{"compound": "Ru3GaGe2", "space_group": "Cmmm", "method": "r2SCAN meta-GGA", "volume per atom [Å3/atom]": 13.5}
{"compound": "NiPd3Cu2In2", "space_group": "Fmmm", "method": "r2SCAN meta-GGA", "shear modulus G [GPa]": 61, "elastic modulus (E) [GPa]": 162}
{"compound": "TiSiO4", "space_group": "Cmcm", "method": "r2SCAN meta-GGA", "volume per atom [Å3/atom]": 10.9}
{"compound": "NbIn32Sn16Te15", "space_group": "P2", "method": "r2SCAN+rVV10", "enthalpy of formation [eV per atom]": -0.12}
{"compound": "BiO2", "space_group": "C2/c", "expt.": "optical gap 2.0 eV (at an unstated temperature)", "method": "HSE06 with spin-orbit coupling", "HSE06 band-gap energy (SOC included) [eV]": 2.33, "HSE06 spin splitting at the valence band maximum [meV]": 0.000, "linear-in-k spin-splitting parameter of the valence band edge from HSE06 [eV Å]": 0.00, "HSE06 Rashba fraction of the VBM spin texture [%]": 0.00, "HSE06 spin splitting at the conduction band minimum [meV]": 0.000, "CBM k-linear spin-splitting strength (HSE06+SOC) [eV Å]": 0.00}
{"compound": "Sr3La4Ge13", "space_group": "Cmcm", "method": "r2SCAN meta-GGA", "lowest optical phonon frequency ω_opt(Γ) [cm⁻¹]": -15, "highest Γ-point phonon frequency without LO–TO splitting [cm⁻¹]": 253}
{"compound": "Mg10Cd4SnTe16", "space_group": "Imm2", "method": "r2SCAN+rVV10", "lowest optical phonon frequency ω_opt(Γ) [cm⁻¹]": 29, "ω_max(Γ) with LO–TO splitting [cm⁻¹]": 293}
{"compound": "Ta30N49", "space_group": "Cm", "method": "r2SCAN meta-GGA", "bulk modulus B0 [GPa]": 251}